* CuSbSe2 (space group P21/m): PBE+D3(BJ) energy of formation -0.13 eV/atom; vs observed: CuSbSe2 (Pnma): formation enthalpy -98.49 kJ/mol (powder, 298 K, EMF)
* hexagonal W4MoN5 (space group No. 187): PET-OMat-S (machine-learned potential) energy of formation -0.25 eV/atom
* YGaAl2N4 (space group Cm): r2SCAN+rVV10 (remark: doubtful: it includes the strain energy of another functional's geometry) energy of formation -1.30 eV/atom
* monoclinic SnSi3C2Ge2 (space group No. 6): DFT-PBE (remark: doubtful: it includes the strain energy of another functional's geometry) energy of formation 0.30 eV/atom
* Cd6SnSe7 (space group I4/mmm): rev-vdW-DF2 (remark: doubtful: it includes the strain energy of another functional's geometry) energy of formation -0.49 eV/atom
* hexagonal Tm2Mn12P7 (space group No. 174): DFT-PBE energy of formation -0.72 eV/atom
* hexagonal RuSe2 (space group No. 194): PBE+D3(BJ) energy of formation -0.12 eV/atom; vs observed: RuSe2 (Pa-3): formation enthalpy -175.3 kJ/mol (298 K)
* trigonal Re2S3Te (space group No. 156): PBE+D3(BJ) energy of formation -0.26 eV/atom